Within DFT (PBE), AuPb2 (space group I4/mcm) is found to have a volume of 27.0 Å3/atom. In experiments on it, the volume is 25.13 Å³/atom (diffraction).
Within r2SCAN meta-GGA, Y2Re3Ru (space group Cmcm, orthorhombic) is found to have a volume of 18.4 Å3/atom.
Within r2SCAN meta-GGA, LuVO3 perovskite is found to have a volume of 10.9 Å3/atom.
Within r2SCAN meta-GGA, Na2CdPb (space group Fm-3m, cubic) is found to have a volume of 26.0 Å3/atom. When Na2CdPb (F-43m) is measured, the volume is 25.22 Å³/atom (diffraction).